1. cesium strontium bromide (CsSrBr3) in Cmcm: r2SCAN+rVV10 V/N 38 Å³ per atom
2. Zr2KN3 in I4/mmm: PBE V/N 16 Å³ per atom
3. SiH2F2·H2O in P21: r2SCAN+D4 V/N 12 Å³ per atom
4. CuGdLi8 in P4/mmm: r2SCAN V/N 21 Å³ per atom
5. Al2ZnSrSi in I4mm: r2SCAN V/N 20 Å³ per atom
6. Li5AuO4 in C2/m: r2SCAN V/N 10 Å³ per atom
7. Ge3As2Te3 in R3m: r2SCAN+D4 V/N 26 Å³ per atom
8. MnGd3I3 in P21/m: PBE V/N 34 Å³ per atom
9. PtCu2Cl6 in R-3: r2SCAN+rVV10 V/N 21 Å³ per atom
10. Co3Ca5O8 in F222: r2SCAN+U V/N 12 Å³ per atom
11. ZnLiCsTe2 in I-4m2: HSEsol V/N 30 Å³ per atom
12. LiCAF (LiCaAlF6) in R3: HSE06 V/N 12 Å³ per atom [measured: LiCaAlF6 (P-31c): volume 11.63 Å³/atom (diffraction)]